DFT results

| Crystal | Symmetry | Case | Theory | Result | measured |
|---|---|---|---|---|---|
| CdZn₄Se₄S | Imm2, No. 44 | temperature: 300 | Boltzmann equation in PBEsol | PBEsol-BTE ⟨κ_lat⟩ at 300 K 9.64 W/mK; smallest principal value of the PBEsol BTE lattice thermal conductivity tensor at 300 K 8.37 W/mK; PBEsol-BTE phonon thermal conductivity anisotropy factor (maximum/minimum) at T = 300 K 1.27; mean relative phonon linewidth at 300 K (BTE, PBEsol) 1.40 %; fraction of lattice thermal conductivity due to wave-like tunneling at 300 K from the Boltzmann transport equation with PBEsol 2.00 % | - |
| Sr₃Zn₈ | Immm, No. 71 | - | DFT (r2SCAN) | G 19 GPa; elastic modulus 51 GPa | - |
| YS₂ | C2/m, No. 12 | - | Boltzmann equation in the hybrid HSE06 | coherence (tunnelling) conductivity normalised to total κL at 300 K (HSE06 + BTE) 1.43 %; HSE06 Boltzmann-transport lattice thermal conductivity anisotropy (highest/lowest direction) at 300 K 1.26; smallest principal value of the HSE06 BTE lattice thermal conductivity tensor at 300 K 7.47 W/mK; mean ratio of phonon linewidth to phonon frequency at 300 K from the Boltzmann equation with HSE06 force constants 1.05 %; κl,avg (HSE06, T = 300 K) 8.24 W/mK | - |
| Na₂InAlTe₄ | I-4, No. 82 | - | hybrid DFT (HSE06) | lattice contribution to the thermal conductivity at 300 K, maximum over all directions (Boltzmann transport, HSE06) 0.97 W/mK | - |
| ordered CdSe₀.₂S₀.₈ | Cmc2₁, No. 36 | - | hybrid DFT (HSE06) | calculated energy band gap 2.04 eV | - |
| ScAg₂Al | Fm-3m, No. 225 | - | DFT (r2SCAN) | average volume per atom 17.6 Å^3/atom | volume = 17.68 Å³/atom (diffraction) |
| Zr2CoGa8 | P4/mmm | (101) surface, no spin | DFT (r2SCAN) | work function Φ 4.15 eV | - |
| Mg₇Ga | P4/mmm, No. 123 | - | r2SCAN+rVV10 | magnetic moment per atom 0.00 Bohr magnetons per atom | - |
| Ag₂CdSiSe₄ | I-42m, No. 121 | - | AMSET without the carriers' screening of phonons (r2SCAN's bands fitted to HSE06's, with spin-orbit coupling) | AMSET hole drift mobility at T = 300 K 22 cm2/V·s; (S²σ)_max for hole doping (AMSET, T = 300 K) 8.4 μW/(cm K²); thermoelectric power from AMSET for 10¹⁹ holes/cm³ at 300 K 384 μV/K; peak p-type ZT at 300 K with an assumed lattice thermal conductivity 0.22; μh (AMSET, 300 K, second-best axis) 31 cm2/V·s; polar optical phonon scattering rate of holes in the pure crystal at 300 K 82.5 per ps | - |
| (1 1 2)-oriented Ca₅GeSi₂ surface | I4/mcm, No. 140 | - | DFT (r2SCAN) | E_surf 0.78 J m-2 | - |
| Ti₂Co₃Sn₂ | P-4m2, No. 115 | - | DFT (r2SCAN) | average volume per atom 15.3 Å^3/atom | - |
| Ag₂ZnGeTe₄ | I-4, No. 82 | - | hybrid DFT (HSE06) | calculated energy band gap 0.88 eV | - |